With r2SCANh, we obtain for CsCl-type GdRh a Gd spin magnetic moment m_s of 7.15 μ_B and a Rh spin magnetic moment m_s of 0.59 μ_B.

Calculations on Ca10Ge16B6O51 (Pba2) with rVV10 yield a calculated smallest direct gap of 2.64 eV.

When CeOs4P12 (Im-3) is measured, the bulk modulus is 150 GPa (filled skutterudite, LaFe4P12 type, x-ray diffraction). Calculations on the cerium osmium phosphide CeOs4P12 (Im-3) with AM05 yield a bulk modulus B of 195 GPa.

When InSb (F-43m) is measured, the volume is 33.85 Å³/atom (diffraction). Calculations on the indium antimonide InSb with MACE-MPA-0 (a learned potential that was trained on PBE), at its own relaxed structure and not DFT's yield a cell volume per atom of 36 A^3/atom.

Experiment gives CaSnSiO5 (C2/c) a volume of 12.13 Å³/atom (300 K, diffraction). Calculations on malayaite (CaSnSiO5) with r2SCAN+D4 yield a cell volume per atom of 12 A^3/atom.

Calculations on Na2ZnGe2S6 (Cc) with r2SCAN0 yield a unit-cell parameter a of 7.304 angstrom, a unit cell dimension b of 12.351 angstrom, a c of 11.506 angstrom and an angle between the a and c axes of 100.69 deg.

When BaS (Fm-3m) is measured, the refractive index is 2.155 (at 589 nm, 298 K). Calculations on rock-salt BaS with revPBE+D3 (remark: of the electrons alone, at long wavelengths) yield a refraction index of 2.18 and a birefringence of 0.000.

Experiment gives MgS (Fm-3m) a zone-centre TO phonon of 237 cm⁻¹ (NaCl type). Calculations on rock-salt MgS (Fm-3m) with OFR2 yield a ν_TO(Γ) of 249 cm-1.

With PBEsol, we obtain for the rhenium silicide Re4Si7 (Cm) a cell volume per atom of 14 A^3/atom.

Calculations on clathrate-I Ba4Cu3Ge20 with revPBE yield a formation energy per atom of -0.3 eV/atom.

When CsErZnSe3 (Cmcm) is measured, the volume is 29.45 Å³/atom (153 K, diffraction). With vdW-DF-cx, we obtain for the cesium erbium zinc selenide CsErZnSe3 (Cmcm) a cell volume per atom of 29 A^3/atom.

With PBE, we obtain for the cerium cobalt boride CeCo3B2 (P6/mmm) a Ce spin magnetic moment m_s of 0.00 μ_B and a Co spin magnetic moment m_s of 0.00 μ_B.

When RbI (Fm-3m) is measured, the longitudinal speed of sound is 2.24 km/s (298 K), the transverse speed of sound is 1.16 km/s (B1, polycrystal) and the Debye temperature is 103 K. Calculations on B1 RbI with r2SCAN+D3 yield a longitudinal elastic wave velocity of 2.36 km/s, a transverse sound speed c_T of 1.28 km/s and a θ_D of 107 K.

As measured, EuIrGe3 (I4mm) has a = 4.43, c = 10.041 Å (tetragonal BaNiSn3-type, powder XRD). With HSE06, we obtain for the europium iridium germanide EuIrGe3 (I4mm) a unit-cell parameter a of 4.445 angstrom and a c of 10.037 angstrom.

With r2SCAN+D4, we obtain for wolframite-type MgWO4 (P2/c) (remark: the highest polar mode's) a ν_TO(Γ) of 879 cm-1.

Calculations on ferberite (FeWO4) with r2SCAN+U (remark: in its own antiferromagnetic order) yield a magnetic moment per atom of 0.0 μ_B/atom.

Calculations on Heusler Pd2TiSn with r²SCAN yield a cohesion energy of 4.64 eV/atom.

Calculations on the cobalt gallium oxide CoGa2O4 (Imma) (r2SCAN+U relaxed structure) with r2SCAN with its own U and V yield a Co spin magnetic moment m_s of 2.64 μ_B.

As measured, LaV2Al20 (Fd-3m) has a Debye temperature of 430 K (CeCr2Al20-type cubic, powder, calorimetric, heat capacity). Calculations on LaV2Al20 intermetallic (Fd-3m) with r2SCAN+D4 yield a longitudinal elastic wave velocity of 7.47 km/s, a transverse sound speed c_T of 4.45 km/s and a θ_D of 578 K.

When Pb3O4 (P42/mbc) is measured, the band gap is 2.1 eV (diffuse reflectance spectroscopy). With r2SCAN+D4, we obtain for Pb3O4 (P42/mbc) a calculated energy gap of 1.5 eV.

When LaNi5 (P6/mmm) is measured, the formation enthalpy is -158.9 kJ/mol (CaCu5 type). With r2SCAN+rVV10, we obtain for CaCu5-type LaNi5 a formation energy per atom of -0.2 eV/atom.

When BeAlSiO4(OH) (P21/c) is measured, the formation enthalpy is -2533 kJ/mol (euclase, 298 K). With revPBE, we obtain for euclase (BeAlSiO4(OH)) a formation energy per atom of -2.4 eV/atom.

Experimentally, Tb3Fe5O12 (Ia-3d) has a saturation moment per atom of 0.91 μB (garnet, 0 K). Calculations on Tb3Fe5O12 (Ia-3d) with r2SCAN+U (remark: 4f moments left out) yield a magnetic moment per atom of 0.2 μ_B/atom.

As measured, KH3Se2O6 (Pbcn) has a formation enthalpy of -1329.1 kJ/mol, or -1.1479 eV/atom (polycrystal, 298.15 K, solution calorimetry). With r2SCAN+D4, we obtain for KH3Se2O6 (Pbcn) a formation energy per atom of -1.1 eV/atom.

In the lab, BiCuOSe (P4/nmm) shows a bulk modulus of 83 GPa (powder, synchrotron XRD in diamond anvil cell). Calculations on BiCuOSe (P4/nmm) with BEEF-vdW yield a bulk modulus B of 70 GPa.

With optB86b-vdW, we obtain for Cs2HgCl4 (Pnma) a formation energy per atom of -1.6 eV/atom.

Calculations on crednerite CuMnO2 with BEEF-vdW yield a formation energy per atom of -1.3 eV/atom.

Experimentally, P4S3 (Pnma) has a volume of 24.29 Å³/atom (diffraction). With vdW-DF3-opt2, we obtain for α-P4S3 (Pnma) a cell volume per atom of 24 A^3/atom.

In experiments on La2O3 (Ia-3), a = 11.309 Å (cubic, powder, 298 K, minority phase in V-Fe-Ti-Cr-La alloy, 5 at% La, XRD Rietveld refinement). Calculations on cubic La2O3 (Ia-3) with BEEF-vdW yield a unit-cell parameter a of 11.457 angstrom.

As measured, CuBr (F-43m) has a zone-centre TO phonon of 133 cm⁻¹ (zincblende, single crystal, Raman scattering). With AM05, we obtain for gamma-CuBr a ν_TO(Γ) of 135 cm-1.

Measurements on Ba3MgTa2O9 (P-3m1) find a = 5.773, c = 7.094 Å (hexagonal perovskite, B-site ordered, ceramic, powder XRD). Calculations on Ba3MgTa2O9 (P-3m1) with PBE yield a unit-cell parameter a of 5.824 angstrom and a c of 7.155 angstrom.

With B3LYP, we obtain for BaMn2Sb2 (I4/mmm) (remark: in its own antiferromagnetic order) a magnetic moment per atom of 0.0 μ_B/atom.